DFT results

PBEsol run on tetragonal strontium calcium titanium oxide SrCaTi2O6 [No. 107] finished: heat of formation = -3.20 eV atom⁻¹
PET-OMat-S (machine-learned potential) run on Nb4AlC3 MAX phase, at 4 GPa finished: cell volume per atom = 12.9 A^3/atom
PBE run on orthorhombic scandium nickel germanide Sc3NiGe3 [No. 62] finished: heat of formation = -0.79 eV atom⁻¹
LDA run on orthorhombic barium strontium tin oxide Ba2SrSn3O9 [No. 65] (remark: doubtful: it includes the strain energy of another functional's geometry) finished: heat of formation = -2.58 eV atom⁻¹
PBEsol run on GaSb [Pa-3] finished: mass density = 6.118 g/cm3, mean nearest-neighbour distance = 2.642 angstrom, unit-cell parameter a = 7.464 angstrom, Sb-site bond length averaged over the 4 nearest neighbours = 2.676 angstrom [expt.: GaSb (F-43m): density 5.61 g/cm³ (300 K)]
PBE run on silver bismuth chloride AgBiCl4, freestanding sheet, uniaxial ε = +1% along the shortest lattice translation (remark: doubtful) finished: harmonic average of the effective mass of holes over crystal directions = 1.660 m_0
GLLB-SC run on trigonal Sn2Pt2S7Se [No. 156], -0.75% equibiaxial strain in (0001) finished: calculated E_gap = 1.07 eV
SevenNet-0 (machine-learned potential) run on tetragonal WSiC2 [No. 115] finished: elastic stiffness c44 = 36.30 GPa, Poisson's ratio (Hill) = 0.410, speed of sound (longitudinal, polycrystalline) = 5.920 km s⁻¹, vt (polycrystal) = 2.309 km s⁻¹, θD^el = 345.1 K
r2SCAN+D3(BJ) run on trigonal GaB2PAs2 [No. 156] finished: cell volume per atom = 15.7 A^3/atom
PBE run on WC-type molybdenum mononitride [No. 187] finished: mean density of states in a window of roughly ±0.2 eV centred on EF = 0.562 states/eV per atom, average Fermi velocity = 6.111 10⁵ m/s
PBEsol run on Bi2NClI2 [P-4m2] finished: calculated E_gap = 0.00 eV
PBEsol run on tetragonal yttrium nickel borocarbide [No. 139] finished: mean density of states in a window of roughly ±0.2 eV centred on EF = 0.454 states/eV per atom, free-carrier plasma energy averaged over all directions = 4.591 eV, unscreened plasma energy in the basal plane = 4.830 eV, ωp ∥ c = 4.073 eV, direction-averaged resistivity scaling figure of merit (ρ0λ) = 10.33 10⁻¹⁶ Ω m², basal-plane ρλ = 9.364 10⁻¹⁶ Ω m² [expt.: plasma energy 4.25 eV (reflectance and EELS), plasma energy 4.25 eV (by reflectance and electron energy loss)]
MACE-MPA-0 (machine-learned potential) run on Ba2ScBiO6 [P4/mmm] finished: elastic stiffness c44 = 57.81 GPa
revPBE run on orthorhombic titanium tungsten oxide TiWO4 [No. 65], biaxially strained by +2.4% in the (001) plane, cell otherwise fixed finished: mean density of states in a window of roughly ±0.2 eV centred on EF = 0.658 states/eV per atom
HSE06 run on W2Se3S, freestanding sheet, biaxial strain ε∥ = +1% (remark: doubtful) finished: electron affinity χ = 3.67 eV
PBEsol0 run on monoclinic tantalum niobium vanadium oxide TaNb2VO10 [No. 6], at 6 GPa finished: calculated min. direct gap = 3.472 eV
SevenNet-l3i5 (machine-learned potential) run on trigonal SnGe2S3 [No. 164] finished: cell volume per atom = 21.8 A^3/atom
PBE run on ZrTiCu2 [P4mm] finished: mean density of states in a window of roughly ±0.4 eV centred on EF = 1.020 states/eV per atom, spin polarization near EF = -1.42 %, largest atomic spin magnetic moment = 1.097 μ_B
PBE+D3(BJ) run on PbZnI4 [P3m1], -2.4% biaxial strain in the (0001) plane finished: calculated min. direct gap = 2.151 eV
PET-OMat-S (machine-learned potential) run on tetragonal Ru-Co-Pt-Al compound RuCoPtAl3 [No. 99] finished: elastic stiffness c44 = 102.1 GPa
LDA run on rhombohedral InAlSeTe2 [No. 160], lattice fixed to that of InSbSeTe2 finished: mean density of states in a window of roughly ±0.2 eV centred on EF = 0.285 states/eV per atom
MACE-MPA-0 (machine-learned potential) run on rutile stannic oxide [No. 136], +3% uniaxial strain parallel to [001] finished: strain energy Es = 8.651 meV/atom, stress along the uniaxial loading direction (positive for tension) = 7.336 GPa
r2SCAN run on tetragonal hafnium niobium oxide HfNbO4 [No. 115], +2% uniaxial strain parallel to [001] finished: mean density of states in a window of roughly ±0.2 eV centred on EF = 0.660 states/eV per atom
vdW-DF-cx run on trigonal gallium aluminum antimonide GaAlSb2 [No. 156] (remark: doubtful: it includes the strain energy of another functional's geometry) finished: energy per atom referenced to the Cm structure = 0.79 meV/atom